{"formula": "CuNbO3", "sg": "C2/m", "case": "-1% isotropic strain within the (001) plane", "xc": "GW (G₀W₀@r2SCAN)", "theoretical smallest direct gap [eV]": 2.483, "observed": "unstrained CuNbO3 (C2/m): smallest direct gap = 2.09 eV (powder, diffuse reflectance)"}
{"formula": "CaV2O6", "sg": "C2/m", "case": "-0.5% axial strain in the [001] direction", "xc": "TPSSh", "theoretical smallest direct gap [eV]": 3.916}
{"formula": "SrSnF6", "sg": "R-3m", "xc": "r2SCAN0", "theoretical smallest direct gap [eV]": 8.589}
{"formula": "Ba2YAg5S6", "sg": "C2/m", "case": "+1% isotropic strain within the (010) plane", "xc": "PBEsol", "theoretical smallest direct gap [eV]": 1.342}